DFT results

rhombohedral MgSiB₂O₆ (R3̄, No. 148); DFT-HSE06; theoretical smallest valence-to-conduction band separation at the same k-point: 8.05 eV
triclinic C₄₂H₂₂O₂N₆S₈ (P1̄, No. 2); HSE06+D3; theoretical smallest valence-to-conduction band separation at the same k-point: 1.39 eV; mass density: 1.70 g/cc; energy relative to the most stable decomposition products: 286 meV/atom
monoclinic terbium titanium tantalum nitride TbTiTaN₄ (P2₁/c, No. 14); DFT-r2SCAN (remark: 4f levels left out); theoretical smallest valence-to-conduction band separation at the same k-point: 1.05 eV
orthorhombic AlPO₄ (Cmmm, No. 65); DFT-r2SCAN; theoretical smallest valence-to-conduction band separation at the same k-point: 4.08 eV
rhombohedral strontium copper oxide Sr₄CuO₅ (R3̄m, No. 166); DFT-r2SCAN; theoretical smallest valence-to-conduction band separation at the same k-point: 0.42 eV
orthorhombic magnesium beryllium hydride MgBeH₄ (Pnma, No. 62); DFT-HSE06; theoretical smallest valence-to-conduction band separation at the same k-point: 5.36 eV
Ca2Os2O7 (C2); DFT-HSE06; theoretical smallest valence-to-conduction band separation at the same k-point: 1.68 eV [observed: Ca2Os2O7 (Imma): optical gap 0.24 eV (roughly, a direct gap, at 20 K, by linear extrapolation of optical conductivity, on a polycrystal)]
Ca4TiO5 (R-3m); r2SCAN+U; theoretical smallest valence-to-conduction band separation at the same k-point: 1.21 eV
trigonal BiPo₂O₅F (P3m1, No. 156); DFT-HSE06; theoretical smallest valence-to-conduction band separation at the same k-point: 3.33 eV
spinel Co₂SiO₄; r2SCAN+U; theoretical smallest valence-to-conduction band separation at the same k-point: 2.61 eV
monoclinic In₂Si₂O₇ (C2/m, No. 12); DFT-HSE06; theoretical smallest valence-to-conduction band separation at the same k-point: 4.79 eV; theoretical Eg (with SOC): 4.72 eV
Hf3WN6 (P-1), no spin; DFT-r2SCAN; theoretical smallest valence-to-conduction band separation at the same k-point: 1.34 eV
orthorhombic HgTeO₂F₂ (Cmcm, No. 63); DFT-r2SCAN; theoretical smallest valence-to-conduction band separation at the same k-point: 3.77 eV
FeIn2SiSe6 (C2); r2SCAN+rVV10; theoretical smallest valence-to-conduction band separation at the same k-point: 0.51 eV
tetragonal Cs₄SiBr₃ (P4̄2m, No. 111); DFT-HSE06; theoretical smallest valence-to-conduction band separation at the same k-point: 1.49 eV
hyperkagome Ir₃Na₄O₈; DFT-HSE06; theoretical smallest valence-to-conduction band separation at the same k-point: 1.20 eV
triclinic La₂Ge₂VN₅ (P1̄, No. 2); DFT-r2SCAN; theoretical smallest valence-to-conduction band separation at the same k-point: 0.64 eV
orthorhombic barium palladium oxide Ba₂PdO₃ (Immm, No. 71); DFT-HSE06; theoretical smallest valence-to-conduction band separation at the same k-point: 2.12 eV
orthorhombic CoMnO₄H (Pmn2₁, No. 31); DFT-HSE06; theoretical smallest valence-to-conduction band separation at the same k-point: 2.87 eV
tetragonal WO₃ (P4/nmm, No. 129); DFT-HSE06; theoretical smallest valence-to-conduction band separation at the same k-point: 1.76 eV; theoretical Eg (with SOC): 1.73 eV; mass density: 6.94 g/cc; energy relative to the most stable decomposition products: 8 meV/atom [observed: WO3 (P21/c): smallest direct gap 3.5 eV (direct optical gap, photoelectrochemical), band gap 2.7 eV (n-type), density 7.16 g/cm³]
rhombohedral nickel manganese aluminum oxide NiMnAl₂O₆ (R3, No. 146); DFT-HSE06; theoretical smallest valence-to-conduction band separation at the same k-point: 3.44 eV; mass density: 4.92 g/cc; energy relative to the most stable decomposition products: 54 meV/atom
orthorhombic FeYO₃; DFT-HSE06; theoretical smallest valence-to-conduction band separation at the same k-point: 3.63 eV; theoretical Eg (with SOC): 3.63 eV [observed: band gap 2.58 eV, band gap 2.6 eV (n-type electrode)]
Ba2MnF7 (C2/c); r2SCAN+U; theoretical smallest valence-to-conduction band separation at the same k-point: 2.45 eV
tetragonal beryllium antimonide BeSb₂ (P4₂/ncm, No. 138); r2SCAN+rVV10; theoretical smallest valence-to-conduction band separation at the same k-point: 0.68 eV
tetragonal magnesium selenide MgSe (P4/nmm, No. 129); r2SCAN+rVV10; theoretical smallest valence-to-conduction band separation at the same k-point: 2.69 eV [observed: MgSe (zincblende, F-43m): band gap 4.0 eV]
trigonal Cr₂TeO₆ (P3̄1m, No. 162); r2SCAN+rVV10; theoretical smallest valence-to-conduction band separation at the same k-point: 1.36 eV
rhombohedral Th₉La₃Sb₁₃Te₃ (R3, No. 146); DFT-HSE06; theoretical smallest valence-to-conduction band separation at the same k-point: 0.49 eV; theoretical Eg (with SOC): 0.21 eV
monoclinic VCaO₃F (C2/m, No. 12); DFT-r2SCAN; theoretical smallest valence-to-conduction band separation at the same k-point: 3.76 eV
orthorhombic NH₄CuF₃ (Fdd2, No. 43); r2SCAN+U; theoretical smallest valence-to-conduction band separation at the same k-point: 2.68 eV
LaScHfO5 (Pnma); DFT-r2SCAN; theoretical smallest valence-to-conduction band separation at the same k-point: 4.42 eV
monoclinic potassium tin sulfide KSn₄S₈ (C2/m, No. 12); DFT-HSE06; theoretical smallest valence-to-conduction band separation at the same k-point: 1.00 eV
monoclinic sodium iron oxide NaFeO₃ (C2/m, No. 12); DFT-HSE06; theoretical smallest valence-to-conduction band separation at the same k-point: 2.76 eV